Within DFT-PBEsol, naquite (iron monosilicide) (+1.5% uniaxial strain along [110]) is found to have a volume of 10.9 Å³ per atom.
RuCo3Ag (R3m) was studied in BEEF-vdW, where its volume equals 13.2 Å³ per atom.
1T-hafnium ditelluride was studied in r²SCAN+D3(BJ), where its volume equals 30.7 Å³ per atom.
Nb3Al2 (P4/mbm) (at 10 GPa) was studied in r²SCAN-L, where its volume equals 16.2 Å³ per atom.
Within SOGGA11, SnSb2O6 (C2/c) (-1.6% biaxial strain in the (001) plane) is found to have a volume of 13.0 Å³ per atom.
Hg2ZnSeTe2 (P3m1) (at 2 GPa) was studied in DFT-PBEsol, where its volume equals 29.3 Å³ per atom.
Within DFT-PBEsol, Cu2Sn2Te3 (P2_1/c) (at 2 GPa) is found to have a volume of 23.2 Å³ per atom.
PtCuNi2Al4 (Amm2) was studied in DFT (r2SCAN), where its volume equals 12.7 Å³ per atom.
CdGeTeO6 (P-31m) was studied in rev-vdW-DF2, where its volume equals 12.8 Å³ per atom.
Within hybrid DFT (HSE06), Ba3Sr3Zn2CdSn3 (Imm2) is found to have a volume of 35.0 Å³ per atom.
Within DFT (r2SCAN), Y3Al3In2N8 (P2/m) is found to have a volume of 12.2 Å³ per atom.
Ba4Al6O12Te (I-43m) was studied in DFT-PBEsol, where its volume equals 19.4 Å³ per atom.
Within r²SCAN+D3(BJ), TaWZr2S8 (P3m1) is found to have a volume of 20.5 Å³ per atom.
HfNb3Mo2Ge4 (Amm2) was studied in PET-OMat-S (machine-learned potential), where its volume equals 16.8 Å³ per atom.
Within hybrid DFT (HSE06), MgCdZn4Se6 (P3m1) (-0.75% uniaxial strain along [1-100]) is found to have a volume of 24.5 Å³ per atom.
Al4Si2SeS (C2) was studied in DFT (r2SCAN), where its volume equals 22.5 Å³ per atom.
Cd6S2SeTe3 (P3m1) (-1% uniaxial strain along [0001]) was studied in Stillinger-Weber (force field), where its volume equals 29.5 Å³ per atom.
Within MACE-MPA-0+D3(BJ) (machine-learned potential), SeO2Cl2 (Fdd2) (at 4 GPa) is found to have a volume of 18.9 Å³ per atom.
NaCdI3 (R-3) (-1% biaxial strain in the (0001) plane) was studied in hybrid DFT (HSE06), where its volume equals 36.8 Å³ per atom.
C12H10Cl2HgN2O4 (P-1) was studied in r²SCAN+D3(BJ), where its volume equals 11.0 Å³ per atom. Experiment gives it a volume of 11.63 Å³/atom (298 K, diffraction).
Within SevenNet-l3i5 (machine-learned potential), BaSrAl4O8 (P-31m) is found to have a volume of 14.0 Å³ per atom.
Within DFT-PBEsol, Mo4Cr3WMn4Ga4 (P-43m) is found to have a volume of 13.1 Å³ per atom.
Within MACE-MPA-0 (machine-learned potential), Pb3STe2 (P3m1) is found to have a volume of 41.5 Å³ per atom.
Within rev-vdW-DF2, CdGeGa2O5 (P3m1) is found to have a volume of 11.9 Å³ per atom.
As5P3 (P1) (P1 order with 58% unlike pairs) was studied in PET-OMAD-S+D3(BJ) (machine-learned potential), where its volume equals 18.9 Å³ per atom.
Au6In2Sn (C2/m) was studied in DFT (r2SCAN), where its volume equals 20.0 Å³ per atom.
Within DFT-PBEsol, Sc2S (P6_3mc) (at 2 GPa) is found to have a volume of 19.4 Å³ per atom.
NbNi7 (P-6m2) was studied in DFT-PBEsol, where its volume equals 11.1 Å³ per atom.
Within MACE-MPA-0 (machine-learned potential), GeZrO3 (Pm-3m) is found to have a volume of 14.3 Å³ per atom.
PbN3Cl (P2_1/m) was studied in MS1, where its volume equals 17.7 Å³ per atom.
Within r²SCAN+rVV10, BaCoCu2 (R-3m) is found to have a volume of 21.4 Å³ per atom.
Within DFT-PBEsol, NbW5 (C2/m) is found to have a volume of 15.9 Å³ per atom.